At the r²SCAN level, MnFe4Ga (P-1) shows an average volume per atom of 12.5 A^3/atom. At the r²SCAN level, MnGe2Te4 (R-3m) shows a ΔH_f of -0.20 eV atom⁻¹. At the HSE06 level, AlP (Cmcm) shows a calculated energy gap of 0.00 eV. Experimentally, AlP (F-43m) has a band gap of 2.49 eV. According to r²SCAN, a (11-20) slab of Al2(CN2)3 (R-3c) has an E_surf of 0.65 J m-2. According to r2SCAN+rVV10, Si2Se (P21212) has a magnetic moment of 0.00 Bohr magnetons per atom. At the r²SCAN level, Sc3HfN4 (Cmmm) shows an elastic shear modulus of 181 GPa and an E of 430 GPa. At the HSE06 level, MgGeP2 (I-42d) shows an average volume per atom of 22.0 A^3/atom. At the r²SCAN level, tetragonal strontium molybdate shows an average volume per atom of 14.6 A^3/atom. Measurements on it find a volume of 14.55 Å³/atom (diffraction). At the r2SCAN+rVV10 level, CdSnSbAs (Cc) shows a calculated energy gap of 0.00 eV. According to HSE06, CoPt3O6 (Cmmm) (remark: without scattering by spins) has a HSE06 lattice thermal conductivity in the a direction at 300 K from the phonon BTE of 27.09 W/(m·K), a phononic thermal conductivity κ_ph parallel to the crystallographic b axis at 300 K from the BTE at the HSE06 level of 21.27 W/(m·K), a phonon thermal conductivity along c at 300 K from Boltzmann transport calculations with the HSE06 hybrid functional of 40.30 W/(m·K), an orientation-averaged phonon thermal conductivity at 300 K excluding phonon-isotope scattering (BTE with the HSE06 hybrid functional) of 29.84 W/(m·K) and a highest principal lattice thermal conductivity at 300 K from the Peierls–Boltzmann equation with the HSE06 hybrid functional of 40.30 W/(m·K). According to r²SCAN, a (001) slab of Ag2HgSiSe2S2 (C2) has an E_surf of 0.29 J m-2. According to r2SCAN, with independent particles, MgZrAl2 (P4/mmm) has an Im(ñ) of the film at 365 nm of 2.71 and a n_film(365 nm) of 2.66. According to DD-r2SCANH with spin-orbit coupling, CuZn3InS5 (C2221) has a calculated energy gap of 2.51 eV. At the a fit to the RPA's screening (on r2SCAN's bands) level, lithium oxychloride (Pm-3m) shows a range-separation parameter of 1.31 Å⁻¹. According to r²SCAN, KNb7O9 (P4/mmm) has an average volume per atom of 12.8 A^3/atom. At the r2SCAN+U level, SrZnCr(PO4)2 (P-1) shows a thermal-conductivity-weighted median phonon mean free path Λ_50 at 300 K (Boltzmann transport, r2SCAN with Hubbard U) of 15.8 nm and a relative weight of four-phonon processes in the scattering of heat-conducting phonons at 300 K (r2SCAN+U Boltzmann transport) of 14.7 %. At the HSE06 level, BaMg2Ga2N4 (P4/m) shows a calculated energy gap of 2.88 eV. According to r2SCAN+rVV10, the (201) surface of BiSb3Se6 (P21/m) has an E_surf of 0.30 J m-2. According to HSE06 with spin-orbit coupling where it matters, over all directions, AuAlTe2 (I-42d) has a m_e* of 0.10 mₑ. According to r2SCAN, from the optical spectrum, CsCl-type yttrium monosulfide has an ω_p,intra of 4.61 eV. According to Boltzmann equation in r2SCAN+rVV10, with Be's mass set to 65.4, BeAs2 (I4122) (temperature: 300, mass of: Be, mass: 65.4) has a wave-like tunneling fraction of the lattice thermal conductivity at 300 K from the Boltzmann transport equation in r2SCAN with the mass of one element altered of 2.38 %, a r2SCAN BTE 4ph share of heat-carrying phonon scattering at T = 300 K with mass substitution on one element of 6.6 %, a phonon mean free path at 50% cumulative lattice thermal conductivity at 300 K (BTE, r2SCAN, one element's mass changed) of 34.2 nm, a r2SCAN phonon thermal conductivity in the a direction at 300 K from Boltzmann transport theory with one element's mass artificially altered of 4.09 W/(m·K), a κ_L along b at 300 K (r2SCAN, phonon BTE, modified mass for one element) of 4.09 W/(m·K) and a phonon thermal conductivity in the c direction at 300 K from the BTE with r2SCAN force constants and one element assigned a different mass of 5.73 W/(m·K). At the r²SCAN level, pyrochlore lanthanum dititanate (Fd-3m) shows a crystallographic density D_x of 5.69 g cm⁻³, an energy relative to competing phases of 62 meV/atom and a cohesive energy of 6.95 eV atom⁻¹. As measured, La2Ti2O7 (P21) has a density of 5.6 g/cm³. According to r²SCAN, Ti4In3 (P63/m) has a magnetic moment of 0.00 Bohr magnetons per atom. According to r²SCAN, Mg2GaSbN4 (Pmn21) has a magnetic moment of 0.00 Bohr magnetons per atom.